DFT results

At the PET-MAD-S 1.6+D3(BJ) (machine-learned potential) level, orthorhombic F3KLi2 (Immm) shows a shear modulus (VRH average) of 31.60 GPa, an aggregate Young's modulus Y (VRH) of 79.72 GPa, a polycrystalline Poisson's ratio ν (Hill average) of 0.261, a vL (polycrystal) of 5.987 km s⁻¹, a transverse acoustic velocity vT in polycrystalline form of 3.403 km s⁻¹ and a Debye temperature from elastic constants of 504.1 K.
At the r2SCAN meta-GGA level, MgSbSe2I (C2/m) shows a cell parameter a of 13.54 angstrom, a lattice parameter b of 4.058 angstrom, a lattice parameter c of 10.35 angstrom, a density of 5.037 g/cm3, a mean distance to the closest neighbouring atom of 2.702 angstrom and a cell angle beta (conventional cell) of 91.68 deg.
According to rSCAN, cubic CuGaGe (F-43m) has an E_f of 0.03 eV/atom.
At the r2SCAN meta-GGA level, hexagonal InLaO3 (P63/mmc) (at 4 GPa) shows an average volume per atom of 15.3 A^3/atom. When InLaO3 (Pnma) at ambient pressure is measured, the volume is 13.97 Å³/atom (295 K, diffraction).